antifluorite K2Te: calculated and measured properties

### Lattice constant a
| source | value | notes |
|---|---|---|
| lab | 8.168 Å | antifluorite |
| lab | 8.15 Å | fluorite, X-ray diffraction |
| lab | 8.152 Å | antifluorite |
| lab | 8.148 Å | C1 |
| GGA-PBE | 8.232 Å | calculated |
| AM05 | 8.178 Å | calculated |
| GGA-PBEsol | 8.091 Å | calculated |
| revPBE+D3 | 8.1 Å | calculated |
| vdW-DF3-opt2 | 8.095 Å | calculated |
| BLYP | 8.356 Å | calculated |
| BEEF-vdW | 8.306 Å | calculated |
| HSE | 8.194 Å | calculated |
| PBE0 | 8.186 Å | calculated |
| MS2 | 8.159 Å | calculated |
| PBE+D3 | 8.081 Å | calculated |
| optB88-vdW | 8.117 Å | calculated |
| LDA | 7.922 Å | calculated |
| r²SCAN | 8.186 Å | calculated |

### Cohesive energy
| source | value | notes |
|---|---|---|
| lab | 2.52 eV per atom | heats of formation |
| r²SCAN | 2.55 eV/atom | calculated |
| AFQMC on cohesion (with the RPA's size correction) | 2.55 eV/atom | calculated |
| diffusion Monte Carlo on cohesion (with LDA's fixed nodes) | 2.66 eV/atom | calculated |
| r2SCAN+rVV10 | 2.65 eV/atom | calculated |
| GGA-PBE | 2.42 eV/atom | calculated |

### Volume
| source | value | notes |
|---|---|---|
| lab | 45.15 Å³/atom | diffraction |
| lab | 46.50 Å³/atom | diffraction |
| r2SCAN0 | 45.34 Å³/atom | calculated |
| r2SCAN+rVV10 | 44.62 Å³/atom | calculated |
| SCAN | 45.06 Å³/atom | calculated |
| GGA-PBEsol | 44.13 Å³/atom | calculated |
| r²SCAN | 45.68 Å³/atom | calculated |
| LDA | 41.4 Å³/atom | calculated |
| HSE | 45.84 Å³/atom | calculated |
| RPBE | 49.59 Å³/atom | calculated |
| HSE06+D3 | 42.14 Å³/atom | calculated |
| r2SCANh | 45.6 Å³/atom | calculated |
| PET-OMAD-S+D3(BJ) (machine-learned potential) | 41.22 Å³/atom | calculated |
| r2SCAN+D3(BJ) | 44.22 Å³/atom | calculated |
| PBEsol+D3 | 43.19 Å³/atom | calculated |
| PBE0 | 45.71 Å³/atom | calculated |

### Melting point
| source | value | notes |
|---|---|---|
| lab | 1193 K | differential thermal analysis |
| GGA-PBEsol | 871.6 K | calculated |
| r²SCAN | 885.7 K | calculated |

### Density
| source | value | notes |
|---|---|---|
| lab | 2.51 g/cm³ | fluorite, X-ray |
| lab | 2.52 g/cm³ | fluorite, pycnometric |
| lab | 2.5 g/cm³ | - |
| r2SCAN+rVV10 | 2.55 g/cm³ | calculated |
| r2SCANh | 2.5 g/cm³ | calculated |
| r2SCAN0 | 2.51 g/cm³ | calculated |
| HSE | 2.48 g/cm³ | calculated |
| GGA-PBE | 2.45 g/cm³ | calculated |
| GGA-PBEsol | 2.592 g/cm³ | calculated |
| r²SCAN | 2.494 g/cm³ | calculated |
| LDA | 2.75 g/cm³ | calculated |